Calculated properties

TiFe4ZnSi2 [P4/mmm] by r2SCAN (remark: the magnetic order is undecided) → net moment 0.13 μB per atom
Mn2Ni3Si3 [Pbam] by r2SCAN → energy of formation -0.35 eV per atom
CuWO₄ [C2/c] by r2SCAN+U → volume 18.8 Å³ per atom [measured: CuWO4 (P-1): volume = 11.10 Å³/atom (diffraction)]
Fe₂AlB₂ MAB phase, (061)-oriented surface by r2SCAN → surface energy 2.40 J/m²
MnCo₂Ga₄ [R3̄m] by r2SCAN → bulk modulus 143 GPa
Ga₂SnTe [I4̄2d], (111)-oriented surface by r2SCAN+rVV10 → surface energy 0.68 J/m²
CuB₂O₄ [P4₂/mcm] by r2SCAN+U → largest atomic moment 0.68 μB, magnetisation 0.00 T, lead of parallel spins over the best other order -21.2 meV per magnetic atom
SrMgO [P4/nmm], no spin by r2SCAN → density 2.84 g/cm³, cohesive energy 3.95 eV/atom, states at Fermi level 0.497 per eV per atom
Ca₃Sn [Pm3̄m] by PBEsol → shear modulus 28 GPa, Young's modulus 66 GPa
Zn₂BeO₃ [P2₁] by r2SCAN → density 5.26 g/cm³, energy above competing phases 38 meV/atom, cohesive energy 4.59 eV/atom
CrTaN₂ [R3̄m] by HSE06 → theoretical band gap 0.00 eV
ScHfMnCo₃ [R3m] by r2SCAN+rVV10 → net moment 0.89 μB per atom
MnFe2O4 [Imma] by derived from the RPA on the spins' coupling (on r2SCAN+U's orbitals) → absolute difference in energy between parallel spins and the best other order by the RPA 270 meV per magnetic atom
YCo₂Cu₃ [P6/mmm] by r2SCAN (remark: the magnetic order is undecided) → largest atomic moment 1.67 μB, magnetisation 0.37 T, size of the spin polarisation at Fermi level 19 %, lead of parallel spins over the best other order 0.0 meV per magnetic atom
Ta₄Ge [P2] by r2SCAN → volume 17.5 Å³ per atom
TiFe₂GaC₂ [P6₃/mmc], double counting: fixed, bands: r2scan, kelvin: 600 by r2SCAN+DMFT at 600 K with a fixed double counting → magnetic ions' share of the states at the poorer edge of the gap by DMFT, taken as 0 if there is no gap or a wide band sets it 0.00 %